Computed values

| crystal | space group | case | theory | remark | result | measured |
|---|---|---|---|---|---|---|
| LaRhGe<sub>3</sub> | I4mm | - | r2SCAN | doubtful: it includes the strain energy of another functional's geometry | formation enthalpy -0.81 eV per atom | - |
| SnO<sub>2</sub> | P3<sub>2</sub>21 | (0001) surface plane, 8.3 Å thick layer | HSE06 | - | theoretical band gap 3.41 eV | bulk SnO2 (phase not stated): band gap = 3.5 eV (before swift heavy ion irradiation) |
| B<sub>6</sub>P | R-3m | neutral oxygen interstitial, 28-atom host supercell, P-rich regime | PBE | - | formation enthalpy -0.59 eV | - |
| IrPtSi<sub>2</sub> | P2<sub>1</sub>/m | indium-on-silicon substitution (6-fold site), 1/16 substitution | SevenNet-0 (machine-learned potential) | - | substitution energy E<sub>sub</sub> 0.68 eV | - |
| rhombohedral LaOF | - | - | r2SCAN | - | mean atomic volume 15.9 Å^3/atom | volume = 15.96 Å³/atom (diffraction) |
| Mo<sub>2</sub>SiGe | P2<sub>1</sub> | - | PET-OMat-S (machine-learned potential) | - | mean atomic volume 15.0 Å^3/atom | - |
| orthorhombic NiGe | Pnma | (010) surface plane, 6.8 Å thick layer | PBE | doubtful: it includes the strain energy of another functional's geometry | surface energy γ 1.44 J m⁻² | - |
| WSiC2 | R3m | (11-20) surface, 6.2 Å film | PBE | - | average nearest-neighbor distance ⟨d<sub>NN</sub>⟩ 1.888 Å; distance between the top and bottom atomic planes of the slab 4.903 Å; closest atom–atom distance 1.810 Å | - |
| alpha-MnSO<sub>4</sub> | - | - | PBEsol | doubtful: it includes the strain energy of another functional's geometry | formation enthalpy -1.44 eV per atom | formation enthalpy = -254.6 kcal/mol, or -1.8401 eV/atom (298 K, evaluated from literature data) |
| ScZnInO<sub>4</sub> | R3m | - | PBEsol | - | average electron effective mass 0.26 m₀ | - |
| Sn2GeSeTe2 | P3m1 | (11-20) surface, 8.5 Å film | optB86b-vdW | - | valence band maximum below the vacuum level 4.88 eV | - |
| InGa<sub>3</sub>S<sub>4</sub> | P3m1 | chlorine-on-sulfur substitution (site 3 of 4), 1/16 substitution | vdW-DF-cx | doubtful: the moment doesn't fit the electron count, so bands are partly filled on this k-mesh | theoretical widest gap in the density of states around E<sub>F</sub> 0.635 eV; theoretical highest occupied to lowest unoccupied eigenvalue gap 0.000 eV | - |
| Ti<sub>4</sub>CN<sub>3</sub> | R-3m | (11-20) surface plane, 6.0 Å thick layer | PBEsol | - | surface energy γ 3.24 J m⁻² | - |
| PtPd<sub>2</sub>Ni | R3m | - | LDA | - | near-E<sub>F</sub> spin polarization -23.57 %; maximum atom-resolved spin moment 0.709 Bohr magnetons | - |
| WMoS<sub>2</sub>Te<sub>2</sub> | P3m1 | arsenic-on-tellurium substitution (next to 3 W), 1/8 substitution | PBE | doubtful: the k-mesh, or the interpolation on it, may be too coarse | theoretical widest gap in the density of states around E<sub>F</sub> 0.323 eV | - |
| Au3In | Pmmn | (100) surface, 9.4 Å film | revPBE | doubtful: the k-mesh, or the interpolation on it, may be too coarse | density of states within about 0.2 eV of the Fermi energy 0.411 states/eV per atom | - |
| AlN | F-43m | - | SevenNet-l3i5+D3(BJ) (machine-learned potential) | - | Γ-point frequency of the computational cell's topmost phonon branch 739.8 cm⁻¹ | - |
| Y<sub>2</sub>O<sub>3</sub> | R-3c | - | PBE | - | unit-cell edge length a 5.804 Å; cell length c 15.19 Å; volumetric mass density 5.078 g/cc; average nearest-neighbor distance ⟨d<sub>NN</sub>⟩ 2.244 Å; closest atom–atom distance 2.244 Å | Y2O3 (bcc, Ia-3): density = 5.03 g/cm³ |
| rock-salt LiBr | - | manganese-on-lithium substitution, doped with 6.25% manganese | PBE | - | total magnetic moment per cell 4.074 Bohr magnetons; maximum atom-resolved spin moment 3.592 Bohr magnetons | - |
| MoSi2-type Au<sub>2</sub>Al | - | (001) surface plane, 17.5 Å thick layer | PBEsol | - | average nearest-neighbor distance ⟨d<sub>NN</sub>⟩ 2.716 Å; distance between the top and bottom atomic planes of the slab 15.88 Å; closest atom–atom distance 2.675 Å | - |
| Pb3Hf2TiO9 | P3m1 | - | mBJ | - | average electron effective mass 2.10 m₀ | - |
| chalcopyrite CuInS<sub>2</sub> | - | (110) surface plane, 7.9 Å thick layer | PBE | - | theoretical smallest valence-to-conduction band gap at the same k-point 0.677 eV | bulk CuInS2 (tetragonal, I-42d): band gap = 1.5 eV (direct) |
| W<sub>2</sub>MoS<sub>4</sub>Se<sub>2</sub> | Cm | - | PBE+D3(BJ) | - | average electron effective mass 0.57 m₀ | - |
| BiSbSeS<sub>2</sub> | - | two-dimensional structure | LAK | - | valence band maximum below the vacuum level 5.95 eV | - |